## Ti2CoNi5 [Pbam, No. 55]
r2SCAN+SOC results
Ti orbital moment for magnetization along the a axis: -0.003 Bohr magnetons
Co orbital moment for magnetization along the a axis: 0.032 Bohr magnetons
μ_orb of Ti (spins ∥ b): -0.003 Bohr magnetons
μ_orb of Co (spins ∥ b): 0.032 Bohr magnetons

## ilmenite AgSbO3 [R-3, No. 148]
DFT-r2SCAN results
mean atomic volume: 13.8 Å^3/atom
experiment: AgSbO3 (Fd-3m): volume = 13.44 Å³/atom (298 K, diffraction)

## Ca3Ir2As3 [Cmcm, No. 63]
DFT-r2SCAN results
optical absorption per unit volume of a small spherical particle in water between 400 and 700 nm: 21 μm²/μm³
optical absorption per unit volume of a small spherical particle in water between 700 and 1350 nm: 8.0 μm²/μm³

## Na2FeNiAs2 [P-4m2, No. 115]
DFT-r2SCAN results
mean atomic volume: 18.1 Å^3/atom

## C12H33F12N6NaO12Si2 [P-1]
r2SCAN+rVV10 results
mean atomic volume: 8.2 Å^3/atom

## YRuIrP2 [I-4m2, No. 119]
DFT-r2SCAN results
bulk modulus B0: 191 GPa

## C11H11NO5 [P-1, No. 2]
r2SCAN+rVV10 results
conduction-band effective mass: 11.00 mₑ

## Tl2PuSnSe4 [P2/m, No. 10]
DFT-HSE06 results
theoretical band gap: 0.00 eV